β-Ag2Te in P21/c, #14 | r2SCAN0 | calculated energy gap 0.88 eV; vs observed: band gap = 0.1 eV (α, monoclinic)
B1 NaI | revTPSS | G_iso 9.09 GPa | isotropic modulus of elasticity E 22.7 GPa | ν_iso 0.248 | elastic constant C11 32.4 GPa | elastic constant C12 6.4 GPa | elastic constant C13 6.4 GPa; vs observed: shear modulus = 8.5 GPa (cubic, polycrystal, 293 K), Young's modulus = 22 GPa, Poisson's ratio = 0.27 (polycrystal, 298 K), C11 = 30.25 GPa, C12 = 9 GPa (cubic, single crystal, 298 K)
Mg3SrSiN4 in I41/a, #88 | r2SCAN0 | lattice parameter along the a axis 11.461 angstrom | unit-cell edge length c 13.469 angstrom; vs observed: a = 11.495, c = 13.512 Å (293 K, diffraction)
A15 Ti3Ir in Pm-3n | PBEsol | formation enthalpy -0.58 eV/atom
CoP3 in Im-3, #204 | optB86b-vdW | bulk modulus B 153 GPa; vs observed: bulk modulus = 152 GPa (skutterudite)
CsCl-type CsBr in Pm-3m, #221 | optB88-vdW | elastic constant C33 32.6 GPa | elastic constant C44 9.8 GPa | elastic constant C66 9.8 GPa; vs observed: C44 = 7.5 GPa (single crystal, 293 K, ultrasonic)
PbAlO4B in Pnma, #62 | PBEsol | calculated direct band gap 3.01 eV
GaZrPd2 in Fm-3m, #225 | PBEsol | lattice parameter along the a axis 6.370 angstrom; vs observed: a = 6.375 Å (polycrystal, powder XRD)
KGaSnSe4 in I222 | AM05 | lattice parameter along the a axis 6.446 angstrom | cell length b 8.459 angstrom | unit-cell edge length c 8.422 angstrom
1:2 ordered perovskite Ta2MgBa3O9 | HSE06 | formation enthalpy -3.12 eV/atom
NbAlSr2O6 in Fm-3m, #225 | PBE+D3 (remark: of the electrons alone, at long wavelengths) | refractive index n 2.14 | birefringence Δn 0.000
CrSmO3 in Pnma, #62 | vdW-DF3-opt2 | lattice parameter along the a axis 5.528 angstrom | cell length b 7.617 angstrom | unit-cell edge length c 5.322 angstrom; vs observed: a = 3.86 Å (perovskite, pseudocubic cell, on the paper's own axes)
BaNaP3O9 in P212121, #19 | PBEsol | volume 14.1 A^3/atom; vs observed: volume = 14.02 Å³/atom (diffraction)
scheelite WCaO4 | revPBE+D3 (remark: the highest of several in any direction) | ωLO(q → 0) 878 cm^-1
Ga2MgS4 in C2/c, #15 | PBE (remark: of the electrons alone, at long wavelengths) | refractive index n 2.37 | birefringence Δn 0.100
cubic FeNaCs2Cl6 | PBE+D3 | lattice parameter along the a axis 10.345 angstrom; vs observed: a = 10.278 Å (30 K, neutron powder diffraction)
CuCrO2 in R-3m | HSE06, Reuss's bound, as under hydrostatic pressure | bulk modulus B 162 GPa; vs observed: bulk modulus = 156.7 GPa (powder, high-pressure X-ray diffraction)
FeTmO3 in Pnma, #62 | HSE06 | high-frequency dielectric constant 4.93
BiPbO2Cl in Cmcm, #63 | PBE0 | formation enthalpy -1.27 eV/atom
LaCsP4O12 in P21, #4 | PBEsol | lattice parameter along the a axis 7.240 angstrom | cell length b 9.323 angstrom | unit-cell edge length c 8.871 angstrom | angle β between lattice vectors a and c 99.25 deg
Nb2MgO6 in Pbcn, #60 | HSE06+D3 | lattice parameter along the a axis 14.095 angstrom | cell length b 5.646 angstrom | unit-cell edge length c 4.982 angstrom; vs observed: a = 14.188, b = 5.7, c = 5.033 Å (diffraction, on the paper's own axes)
Hg3Bi2S2Cl8 in C2/m, #12 | vdW-DF2 | lattice parameter along the a axis 13.547 angstrom | cell length b 7.680 angstrom | unit-cell edge length c 9.634 angstrom | angle β between lattice vectors a and c 117.00 deg; vs observed: a = 12.938, b = 7.383, c = 9.261 Å (on the paper's own axes)
rock-salt TiN in Fm-3m | PBE0 | formation enthalpy -1.81 eV/atom; vs observed: formation enthalpy = -338 kJ/mol (cubic, 298 K)
smithsonite (ZnCO3) in R-3c, #167 | revPBE | G_iso 41.0 GPa | isotropic modulus of elasticity E 108 GPa | ν_iso 0.322 | elastic constant C11 199 GPa | elastic constant C12 97.1 GPa | elastic constant C13 57.0 GPa
chalcocyanite (CuSO4) | revTPSS | lattice parameter along the a axis 8.386 angstrom | cell length b 6.732 angstrom | unit-cell edge length c 4.953 angstrom; vs observed: a = 8.409, b = 6.709, c = 4.833 Å (crystal structure refinement, on the paper's own axes)
B1 RbBr | r2SCAN+D3 | lattice parameter along the a axis 6.865 angstrom; vs observed: a = 6.889 Å (fcc, 298 K)
Fe5Tb3O12 in Ia-3d, #230 | vdW-DF3-opt2 (remark: 4f moments left out) | magnetization M 0.25 μB per atom; vs observed: saturation moment per atom = 0.91 μB (garnet, 0 K)
BiTeI in P3m1, #156, geometry: r2SCAN-rVV10 | QSGW | calculated direct band gap 2.06 eV; vs observed: BiTeI (P-3m1): band gap = 0.38 eV
ScCu2 in I4/mmm | PBE | lattice parameter along the a axis 3.309 angstrom | unit-cell edge length c 8.367 angstrom
Sr4V2O21Se6 in Fdd2, #43 | BLYP (remark: it relaxed far from the starting structure) | lattice parameter along the a axis 12.386 angstrom | cell length b 26.680 angstrom | unit-cell edge length c 13.521 angstrom; vs observed: a = 12.158, b = 25.161 Å (single crystal, 296 K, single-crystal X-ray diffraction, on the paper's own axes)
wurtzite AlN | PET-OMAD, harmonic, on a structure that the potential relaxed and DFT didn't (remark: without LO-TO splitting) | highest optical phonon frequency at Γ 712 cm^-1; vs observed: AlN (F-43m): highest zone-centre phonon = 646 cm⁻¹ (film, infrared spectroscopic ellipsometry)
body-centered cubic Li | r2SCAN+rVV10 | volume 21.0 A^3/atom; vs observed: volume = 21.61 Å³/atom (293 K, diffraction)